{"formula": "RbAgTe", "sg": "#187", "xc": "PET-OMAD-S (machine-learned potential)", "remark": "without LO-TO splitting", "highest Γ-point phonon frequency [1/cm]": 142}
{"formula": "TiRhCuAl", "sg": "#216", "xc": "hybrid DFT (HSE06)", "density of electronic states g(E) within roughly 0.2 eV on either side of the Fermi level [states/eV per atom]": 0.604, "mean magnitude of the group velocity on the Fermi surface [10⁵ m/s]": 3.913, "VRH shear modulus G [GPa]": 59.91, "Young's modulus E in the Hill approximation [GPa]": 161.4, "elastic stiffness constant C11 [GPa]": 216.9, "elastic stiffness constant C12 [GPa]": 155.7}
{"formula": "hexagonal molybdenum phosphide", "case": "+1.5% shear, axes [0001] and [11-20]", "xc": "PET-MAD-S 1.6 (machine-learned potential)", "remark": "without LO-TO splitting", "highest Γ-point phonon frequency [1/cm]": 375, "experiment": "unstrained MoP (P-6m2): highest zone-centre phonon = 409 cm⁻¹ (single crystal, Raman at room temperature)"}
{"formula": "Fe2Co3Ge", "sg": "P-3m1", "case": "-3% uniaxial strain along [0001]", "xc": "MACE-MPA-0 (machine-learned potential)", "minimum optical phonon frequency ω_min at the Γ point (imaginary modes negative) [1/cm]": 142.4}